We ran DFT-r2SCAN on the neutral tin vacancy (V_Sn) in BaAu4Sn12 (Im-3, #204) (Sn-rich growth conditions) and found that its defect formation energy is 1.48 eV. We ran DFT-r2SCAN on alpha-cristobalite GeO2 (P4_12_12, #92) and found that its optical dielectric constant calculated with r2SCAN is 2.78. As measured, GeO2 (P42/mnm) has an electronic permittivity of 4.1 (in the basal plane). We ran DFT-HSE06 on PbSnS2 (Pmc21) and found that its theoretical bandgap energy is 1.18 eV. Measurements on PbSnS2 (Pnma) find an optical gap of 1.05 eV. When CuPt-ordered GaAlAs2 is calculated with HSE06+D3, the theoretical direct gap Eg^dir is 1.93 eV, the crystallographic density Dx is 4.63 g/cm³ and the ΔE vs. competing phases is 4 meV atom⁻¹. We ran DFT-r2SCAN on MnPdGe (P-62m, #189) and found that its rigidity modulus is 36 GPa and its elastic modulus (E) is 98 GPa. We ran r2SCAN+U on La2MoO5(201) surface (P4/m, #83) and found that its NH3 adsorption energy at a metal or metalloid cation site is -1.32 eV. We ran DFT-r2SCAN on CuCo2O4 (Imma) and found that its maximum on-site magnetic moment is 2.35 Bohr magnetons, its Js is 0.00 T and its min(E_non-FM) − EFM is -55 meV per magnetic atom. We ran DFT-r2SCAN on Ca2Nd2FeNb3O14 (P2/c) (remark: 4f levels left out) and found that its theoretical bandgap energy is 1.94 eV. We ran DD-r2SCANH with spin-orbit coupling on CsV3O8 (P21/m) and found that its theoretical bandgap energy is 4.38 eV. We ran DFT-r2SCAN on Li2Mg6Al(13-1) surface (C2/m, #12) and found that its surface energy σ is 0.63 J/m2. We ran r2SCAN+rVV10 on GaZr4Se8 (R-3m, #166) and found that its formation enthalpy is -1.41 eV/atom. We ran r2SCAN+rVV10 on Rb2Zn3F8 (C2/m, #12) and found that its volume is 15.9 Å³/atom. When TiNb3Al2C2 (P3m1) is calculated with DFT-r2SCAN, the magnetic moment per atom is 0.00 μB/atom. When Sr2MgTeO6 (C2/m) is calculated with r2SCAN+rVV10, the volume is 12.3 Å³/atom. When CeFe9Si4 (I4/mcm, #140) is calculated with DFT-r2SCAN, the maximum on-site magnetic moment is 2.51 Bohr magnetons, the Js is 1.27 T and the Fermi-level spin polarization magnitude is 14 %. As measured, CeFe9Si4 (I4/mcm) has a net moment of 0.407 μB/atom (with an Fe₃Si impurity's share subtracted, at 10 K, by magnetometry in 7 T). We ran r2SCAN+U on Gd7YV8F48 (Fm-3m) and found that its volume is 17.9 Å³/atom. We ran DFT-HSE06 on Ag24MnSb7O32 (C2) and found that its theoretical bandgap energy is 0.67 eV. We ran DFT-r2SCAN on SrCO (I4mm, #107) and found that its crystallographic density Dx is 3.94 g/cm³ and its energy of cohesion is 4.95 eV/atom. We ran HSE06+D3 on Li2SrSnTe4 (I-42m, #121) and found that its volume is 29.5 Å³/atom. We ran r2SCAN+rVV10 on chalcopyrite InGaAs2(116) surface and found that its surface energy σ is 0.91 J/m2. We ran DFT-HSE06 on Dy2SnS5 (Pbam) (remark: 4f levels left out) and found that its theoretical direct gap Eg^dir is 1.02 eV and its theoretical band gap in the presence of spin-orbit coupling is 0.97 eV. When RbKSiS3 (C2/m, #12) is calculated with DFT-HSE06, the magnetic moment per atom is 0.00 μB/atom. When Sb2F7 (P2_1/m, #11) is calculated with DFT-HSE06, the theoretical direct gap Eg^dir is 5.40 eV. When alpha-Ga2O3 (R-3c, #167) is calculated with r2SCAN+rVV10, the crystallographic density Dx is 6.50 g/cm³, the ΔE vs. competing phases is 6 meV atom⁻¹ and the energy of cohesion is 5.06 eV/atom. As measured, it has a density of 6.4762 g/cm³ (α (corundum type), 297 K, X-ray density). As measured, Ga2O3 (β, monoclinic, C2/m) has a cohesive energy of 4.9031 eV per atom (0 K). We ran DFT-r2SCAN on Nb3Tc(113) surface (P4/mmm, #123) and found that its surface energy σ is 2.85 J/m2. We ran DFT-r2SCAN on ZrTaN2 (P4/mmm) and found that its contribution of {001} to the surface area of the equilibrium crystal shape (ECS) is 21.7 %. We ran DFT-r2SCAN on Nb3Co3C (Fd-3m, #227) and found that its elongation of the Wulff shape is 1, its degree of flatness of the equilibrium particle shape is 1, its area-averaged γ of the equilibrium crystal shape (ECS) is 2.57 J/m2, its formation energy at a particle size of 5 nm is 0.008 eV/atom and its sphericity (Wulff construction) is 0.97. When TiCoGe (P-62m) is calculated with DFT-r2SCAN, the incompressibility is 168 GPa. We ran DFT-r2SCAN on CuGaSeS (Cc, #9) and found that its rigidity modulus is 36 GPa and its elastic modulus (E) is 93 GPa. When AgMg2AlS4 (I-42m, #121) is calculated with r2SCAN+rVV10, the rigidity modulus is 21 GPa and the elastic modulus (E) is 56 GPa. When a carbon interstitial (C_i) in V4GaC3 (P6_3/mmc, #194) is calculated with DFT-r2SCAN, the E_bind (single C interstitial) is -2.50 eV, the ΔV_rel(C_i) is 5.5 Å^3 and the ΔM_tot of the cell on adding one C atom is 0.00 Bohr magnetons. When MgS (F-43m) is calculated with r2SCAN+rVV10, the volume is 22.4 Å³/atom. In experiments on MgS (Fm-3m), the volume is 17.61 Å³/atom (diffraction).